DFT results

formula; space group; system; method; result; expt.
InN; P-6m2; -; r2SCAN; D(E) averaged from about 0.2 eV below to about 0.2 eV above EF 0.100 states/eV per atom; -
ZnSi3; P-6m2; -; BEEF-vdW; ΔHf 0.47 eV atom⁻¹; -
MgLi2SiSe4; I-42m; -; PET-OMAD-S (machine-learned potential); mean atomic volume 23.0 A^3/atom; -
Cu2CoSiSe4; Fmm2; -; PBEsol; magnetization M 0.00 μ_B/atom; -
CoBa2I6; C2/m; -; LDA; magnetization M 0.33 μ_B/atom; -
ordered Rb0.5K0.5CaSb; P4mm; -; r2SCAN; "crystallographic density Dx 3.077 g/cm3; average nearest-neighbor distance ⟨dNN⟩ 3.323 Å; lattice constant a 5.370 Å; cell length c 8.391 Å; average distance from the Sb site to its 4 nearest neighbors 3.164 Å"; -
Sc3NiCu2; Cmmm; -1.5% biaxial strain in the (001) plane; PBEsol; lowest zone-center optical phonon frequency (negative if imaginary) 52.96 1/cm; -
PtAuSn4; P4/mmm; -; rVV10; ΔHf -0.26 eV atom⁻¹; -
Ag2Cu; P63/mmc; on the lattice of Pt2Cu; PBEsol; electron-phonon resistivity at 300 K 2.0 μΩ cm; -
HfNbTa2Ge2; Cmcm; -; MACE-MPA-0 (machine-learned potential); "isotropic shear modulus μ (Hill approximation) 48.74 GPa; Hill-averaged Young's modulus 133.9 GPa; largest normal-mode wavenumber at the simulation cell's Brillouin-zone center 240.5 1/cm; Poisson's ratio (Voigt–Reuss–Hill average) 0.374; longitudinal sound velocity vl (polycrystalline) 4.481 km s⁻¹; transverse acoustic velocity vT in polycrystalline form 2.012 km s⁻¹"; -
Na2PdC2; P-3m1; -1.2% uniaxial strain along [0001]; HSE06; "lattice constant a 4.492 Å; cell length c 5.190 Å; crystallographic density Dx 3.230 g/cm3; average nearest-neighbor distance ⟨dNN⟩ 1.951 Å; distance from palladium to the closest atom in its first coordination shell 1.970 Å; maximum distance from Pd to its first-shell neighbors 1.970 Å"; unstrained Na2PdC2 (P-3m1): a = 4.464 Å (powder diffraction)
PtVTe3S; P3m1; -; rVV10; lowest zone-center optical phonon frequency (negative if imaginary) 30.45 1/cm; -
CaMgAsCl; R-3m; -; r2SCAN+D3(BJ); lowest zone-center optical phonon frequency (negative if imaginary) 74.14 1/cm; -
LiSrSb; P-6m2; -; r2SCAN; computed minimum direct energy gap 1.407 eV; -
CuBiW2O8; P1; -; PBEsol; ΔHf -1.78 eV atom⁻¹; -
Al3CuNi2; Imma; -; WC; D(E) averaged from about 0.4 eV below to about 0.4 eV above EF 0.391 states/eV per atom; -